Compound & Space group & System & Functional & Remark & Result & experimental value \\
\hline
lanthanum arsenate & I4$_{1}$/amd & - & HSE06 & - & lattice constant a 7.403 Å; lattice constant c 6.558 Å; density 5.135 g/cm³; mean distance to the nearest neighbour 1.822 Å; shortest distance from La to its first shell of neighbours 2.459 Å; longest distance from La to its first shell of neighbours 2.560 Å & - \\
Sc3PO2 & C2/c & - & MACE-MPA-0 (machine-learned potential) & - & bulk modulus 137 GPa & - \\
GaCuF$_{4}$ & P$\bar{4}$3m & at a pressure of 4 GPa & r2SCAN & - & density 4.219 g/cm³ & - \\
LaY$_{4}$Sb$_{5}$ & I4/m & - & MACE-MPA-0 (machine-learned potential) & - & shear modulus (Hill average) 33.76 GPa; Young's modulus (Hill average) 84.42 GPa; elastic constant C11 122.3 GPa; elastic constant C12 30.07 GPa; elastic constant C13 16.92 GPa; elastic constant C33 134.4 GPa & - \\
Mg4RhCd2Ag & R-3m & - & SevenNet-0 (machine-learned potential) & - & lowest optical phonon at the zone centre (negative if imaginary) 39.44 cm⁻¹ & - \\
Ta$_{2}$Zr$_{2}$C$_{3}$ & C2/m & at a pressure of 1.5 GPa & r2SCAN & - & longest distance from Zr to its first shell of neighbours 2.360 Å; change in volume -0.670 % & - \\
Al$_{4}$Co$_{3}$Ag & P4/mmm & - & RPA@r2SCAN & - & formation energy -0.38 eV per atom & - \\
NbSr$_{2}$N$_{3}$ & C2/c & +2% (001) biaxial strain, out-of-plane dimension fixed & PBEsol & - & calculated smallest direct gap 2.358 eV & - \\
AlCu$_{2}$Sr$_{2}$ & R$\bar{3}$m & +1.2% (0001) biaxial strain & HSEsol & - & density of states within about 0.2 eV of the Fermi level 0.515 states/eV per atom & - \\
AlGa$_{4}$P$_{3}$As$_{2}$ & Imm2 & - & PBE0 & - & calculated band gap 2.66 eV & - \\
VAg$_{3}$S$_{3}$Te & R3m & - & HSE06 & - & calculated smallest direct gap 1.888 eV; hole mass (harmonic mean over directions) 0.660 m_e & - \\
ZnCdSSe & R3m & - & PET-MAD-S 1.6 (machine-learned potential) & - & volume 24.0 Å³ per atom & - \\
Sn$_{2}$Pd$_{2}$Sr & P4/nmm & - & HISS & - & density of states within about 0.2 eV of the Fermi level 0.380 states/eV per atom & - \\
Nb$_{2}$BiKO$_{6}$ & I$\bar{4}$2m & - & SevenNet-l3i5 (machine-learned potential) & without LO-TO splitting & highest zone-center phonon 700 cm⁻¹ & - \\
Na2Al2SeS3 & C2 & - & AK13 & - & electron effective mass 0.90 electron masses & - \\
Al$_{2}$TiSr$_{3}$O$_{9}$ & P$\bar{3}$m1 & - & TPSS & - & calculated band gap 0.00 eV & - \\
CoHf$_{4}$P & P4/mcc & - & optB88-vdW & - & volume 17.9 Å³ per atom & - \\
PbSnGe$_{4}$Si$_{10}$ & Amm2 & +1.5% (010) biaxial strain & PET-OMAD-S (machine-learned potential) & - & volume 22.8 Å³ per atom & - \\
MnFe14Al & Cmmm & +0.5% uniaxial strain along [001] & MACE-MPA-0 (machine-learned potential) & - & energy relative to the unstrained cell 0.208 meV/atom; uniaxial stress, positive in tension 1.138 GPa & - \\
alpha-carbon tetrafluoride & - & at a pressure of 1.5 GPa & LDA & - & volume 10.2 Å³ per atom & CF4 (C2/c) at ambient pressure: volume = 13.32 Å³/atom (diffraction) \\
MoAu5 & P2/m & -1.6% biaxial strain in the (001) plane & PBEsol & - & volume 16.8 Å³ per atom & - \\
Cr$_{2}$U & Imma & - & r2SCAN & - & density of states within about 0.2 eV of the Fermi level 1.491 states/eV per atom & - \\
BiCuBaS$_{3}$ & P2$_{1}$/m & uniaxial [010] strain of +1.5% & HSE06 & - & calculated band gap 1.79 eV & - \\
Ni3Cu & Pmmn & - & LDA & - & magnetic moment 0.34 μB per atom & - \\